DFT results

tetragonal HfZrHgIn intermetallic (I4/mmm, no. 139), at 15 GPa | r2SCAN (remark: without LO-TO splitting) | highest optical phonon frequency at Γ 237 cm-1
wurtzite CdO (P63mc), +2% uniaxial strain along [1-100] | r2SCAN (remark: without LO-TO splitting) | highest optical phonon frequency at Γ 423 cm-1 [experiment: unstrained CdO (rocksalt, Fm-3m): highest zone-centre phonon 262 cm⁻¹ (infrared measurements)]
monoclinic TiRhZn intermetallic (C2/c, no. 15) | r2SCAN (remark: without LO-TO splitting) | highest optical phonon frequency at Γ 286 cm-1
trigonal TiSnTaSe$_6$ (titanium tin tantalum selenide) (P3m1, no. 156) | HSE06+D3(BJ) (remark: without LO-TO splitting) | highest optical phonon frequency at Γ 332 cm-1
orthorhombic Lu$_2$CuO$_4$ (lutetium copper oxide) (Cmce, no. 64) | r2SCAN (remark: without LO-TO splitting) | highest optical phonon frequency at Γ 704 cm-1
rhombohedral In$_2$Ga$_3$N$_4$Sb (R3m, no. 160) | PBEsol (remark: without LO-TO splitting) | highest optical phonon frequency at Γ 678 cm-1
rhombohedral barium titanium oxide, -0.8% uniaxial strain along [1-100] | PBEsol (remark: without LO-TO splitting) | highest optical phonon frequency at Γ 514 cm-1 [experiment: unstrained BaTiO3 (R3m): highest zone-centre phonon 522 cm⁻¹ (single crystal, Raman scattering)]
orthorhombic cadmium metavanadate (Amm2, no. 38) | r2SCAN (remark: without LO-TO splitting) | highest optical phonon frequency at Γ 1068 cm-1
tetragonal ordered Sr$_5$Mg$_{0.5}$Cd$_{0.5}$ (I4/mmm, no. 139), on the lattice of Ca10MgCd | r2SCAN (remark: without LO-TO splitting) | highest optical phonon frequency at Γ 204 cm-1
tetragonal ordered In$_{0.4}$Al$_{0.6}$P (I-4m2, no. 119) | PET-OMAD-S (machine-learned potential) (remark: without LO-TO splitting) | highest optical phonon frequency at Γ 446 cm-1
Ba2V2Se2OF2 (I4/mmm), +1.5% uniaxial strain along [100], other dimensions held | r2SCAN (remark: not the ground state; without LO-TO splitting) | highest optical phonon frequency at Γ 356 cm-1
trigonal ZrAs$_2$O$_6$F$_2$ (P-3m1, no. 164), at 4 GPa | HSE06+D3 (remark: without LO-TO splitting) | highest optical phonon frequency at Γ 1058 cm-1
trigonal mercuric telluride (P3$_2$21, no. 154), +1% biaxial strain in the (11-20) plane | PBEsol (remark: without LO-TO splitting) | highest optical phonon frequency at Γ 164 cm-1 [experiment: HgTe (zinc blende, F-43m): highest zone-centre phonon 116 cm⁻¹ (film, 1.5 K, resonant Raman scattering)]
ε-indium monoselenide (P-6m2, no. 187), +1.2% biaxial strain in the (0001) plane | rev-vdW-DF2 (remark: without LO-TO splitting) | highest optical phonon frequency at Γ 213 cm-1 [experiment: unstrained InSe (P-6m2): highest zone-centre phonon 226 cm⁻¹ (Raman scattering)]
monoclinic HgPb$_2$Cl$_4$ (mercury lead chloride) (C2/m, no. 12) | PBEsol (remark: without LO-TO splitting) | highest optical phonon frequency at Γ 190 cm-1
monoclinic Ca$_2$MgAsClI$_2$ (Pm, no. 6) | r2SCAN (remark: without LO-TO splitting) | highest optical phonon frequency at Γ 337 cm-1